formula  symmetry  case  method  remark  result  observed
ordered Sr$_{0.8}$Ba$_{0.2}$Te  I4/mmm  -  r²SCAN  -  volume 39.1 Å³/atom  -
Si5GeS12  C2  -  r²SCAN  -  static dielectric constant 5.8  -
Al$_5$Y  P4/mmm  -  MACE-MPA-0 (machine-learned potential)  -  elastic constant C11 69.38 GPa; elastic constant C12 73.92 GPa; elastic constant C13 46.97 GPa; elastic constant C33 128.9 GPa; elastic constant C44 43.51 GPa  -
β-Al$_2$TiO$_5$  -  under uniaxial strain of +2% in the [001] direction  GGA-PBEsol  -  lowest optical phonon at the zone centre (negative if imaginary) 146.9 cm⁻¹; mean electronic relative permittivity 4.163; long-wavelength refractive index (mean over directions) 2.040  unstrained Al2TiO5 (orthorhombic, Cmcm): refractive index 1.98 (at 589 nm, least principal value)
TaW$_4$Ru  P$\bar{3}$m1  -  r²SCAN  -  resistivity from phonons at 300 K (in the basal plane) 46.22 μΩ cm; resistivity from phonons at 300 K (along c) 31.76 μΩ cm; electron-phonon coupling constant λ 0.993; electrons' mean free path at 300 K 4.478 nm  -
NaIO$_3$  R3c  -  GGA-PBEsol  -  highest zone-centre vibration of the computed cell 757.3 cm⁻¹  -
CrFe$_2$I$_6$  C2/m  -  rVV10  -  magnetic moment 1.15 μB/atom  -
Y$_2$S$_3$  Fddd  -  HSE  -  volume 26.0 Å³/atom  Y2S3 (P21/m): volume 23.57 Å³/atom (293 K, diffraction)
B$_3$PAsSb  Cm  under uniaxial strain of +1.6% in the [100] direction  r²SCAN  -  volume 14.5 Å³/atom  -
Be2Mg2Se3Te  R3m  -1% uniaxial strain along [1-100]  r²SCAN  without LO-TO splitting  highest zone-center phonon 550 cm-1  -
IrB  P$\bar{6}$m2  -  GGA-PBEsol  -  resistivity times mean free path, ρλ (in the basal plane) 8.424 10⁻¹⁶ Ω m²; resistivity times mean free path, ρλ (along c) 22.61 10⁻¹⁶ Ω m²; energy relative to the P4/nmm structure -7.51 meV/atom  -
ScZrRuCo  P4mm  under biaxial strain of -2.4% in the (100) plane  TPSS  -  density of states within about 0.2 eV of the Fermi level 0.443 states/eV per atom; mean Fermi velocity 3.546 10⁵ m/s  -
ordered In$_{0.2}$Ga$_{0.6}$Al$_{0.2}$As$_{0.4}$Sb$_{0.6}$  Cm  -  r²SCAN  -  calculated smallest direct gap 0.502 eV  -
SrGaP  P4/nmm  -  HSE  -  calculated band gap 0.00 eV  -
Y$_3$SbTe$_2$  P$\bar{3}$m1  -  PET-OMat-S (machine-learned potential)  -  lowest optical phonon at the zone centre (negative if imaginary) 75.12 cm⁻¹  -
Cd$_3$HgZn$_2$TeSe$_5$  Cm  -  LDA  -  formation energy -0.48 eV/atom  -